| Formula | Symmetry | Case | measured | Method | Remark | Result |
|---|---|---|---|---|---|---|
| W4GaS8 | F-43m | +1.5% equibiaxial strain in (001) | - | DFT (PBE) | doubtful: the average over energy may be far from the value at the Fermi level itself, and can even change the other way | DOS within ~0.4 eV of EF 0.373 states/eV per atom |
| Al5BN6 | R3 | +1% biaxial strain in the (0001) plane | - | TPSS | - | effective mass of electrons 0.34 m_e |
| CdZn3Se2Te2 | Pm | - | - | SevenNet-0 (machine-learned potential) | - | V/N 27.9 Å³/atom |
| Ge2SbScTe5 | P3m1 | (0001) biaxial strain, ε∥ = +3.6%, ε⊥ = 0 | - | DFT-LDA | - | computed smallest direct gap 0.362 eV |
| SnMoS4 | P2/m | - | - | vdW-DF | - | V/N 23.6 Å³/atom |
| hexagonal molybdenum phosphide | - | - | highest zone-centre phonon 409 cm⁻¹ (single crystal, Raman at room temperature) | DFT (PBEsol) | without LO-TO splitting | highest-frequency Γ mode without LO–TO splitting 412 1/cm |
| Sc3GaAlN5 | R3m | - | - | MACE-MPA-0 (machine-learned potential) | without LO-TO splitting | highest-frequency Γ mode without LO–TO splitting 662 1/cm |
| AgAlAs2P2 | C2 | under 1 GPa pressure | - | DFT (PBEsol) | - | distance from Al to its farthest first-shell neighbor 2.529 Å; ΔV/V0 -1.736 % |
| LiNbO3-type ZnSnO3 | R3c | - | - | DFT (PBEsol) | - | ΔEf -1.63 eV atom⁻¹ |
| Ge2BiSbTe5 | R3m | -0.8% equibiaxial strain in (0001) | - | rev-vdW-DF2 | - | strain perpendicular to the (0001) plane 0.645 % |
| SnCuSi2O6 | C2/c | - | - | DFT (PBEsol) | - | V/N 12.8 Å³/atom |
| TiGeO4 | P-421m | - | - | DFT (PBE) | - | ΔEf -2.29 eV atom⁻¹ |
| calcium digermanide | I4/mmm | - | - | DFT (r2SCAN) | - | DOS within ~0.2 eV of EF 0.337 states/eV per atom; average band velocity magnitude at EF 10.43 10⁵ m/s |
| HoCoGa | Pnma | - | - | DFT (PBE) | - | lattice parameter a 7.016 Å; cell length b 4.399 Å; lattice parameter c 6.844 Å |
| Ag5Ge2 | R-3m | +0.5% equibiaxial strain in (10-10) | - | PET-OMat-S (machine-learned potential) | - | V/N 19.0 Å³/atom |
| CuGaSeTe | Cc | +2% equibiaxial strain in (100) | CuGaSeTe (I-42d): band gap 1.4 eV (film, optical transmittance and reflectance) | DFT (PBEsol) | doubtful: the gap is so narrow that the bands may be crossed or inverted | computed smallest direct gap 0.123 eV |
| In3Ga2AlN6 | Cm | under uniaxial strain of -0.5% in the [001] direction | - | DFT (PBE) | - | computed smallest direct gap 0.584 eV |
| MgSnGe2Sb4 | Cm | uniaxial ε_[010] = +3%, ε⊥ = 0 | - | DFT (r2SCAN) | - | DOS within ~0.2 eV of EF 0.357 states/eV per atom; uniaxial tensile stress (negative in compression) 1.680 GPa |
| Pb4MnS2Te3 | C2/m | +3% equibiaxial strain in (001) | - | DFT (PBEsol) | - | magnetization M 0.50 μB/atom |
| TiFe3Co2 | Cmmm | - | - | DFT (PBE) | doubtful | DOS within ~0.2 eV of EF 0.767 states/eV per atom; near-EF spin polarization -42.67 %; maximum spin magnetic moment on a single atom 2.425 μ_B |
| Mg3SSeTe | P3m1 | under 1 GPa pressure | - | WC | - | effective mass of electrons 0.20 m_e |
| ThAu2Al2 | P4/nmm | +1.5% equibiaxial strain in (110) | - | DFT (PBEsol) | - | lowest optical phonon frequency at Γ (imaginary shown as negative) 48.98 1/cm |
| Sr2ScVO6 | P4/mmm | - | - | DFT (r2SCAN) | - | computed Eg 0.00 eV |
| PbSiGe2 | R3m | -3% biaxial strain in the (11-20) plane | - | DFT (PBE) | - | lattice parameter c 20.48 Å; D_calc 6.032 g/cm3; mean NN distance 2.475 Å; shortest Si–neighbor distance in the first coordination shell 2.383 Å; distance from Si to its farthest first-shell neighbor 2.538 Å; strain perpendicular to the (11-20) plane 2.231 % |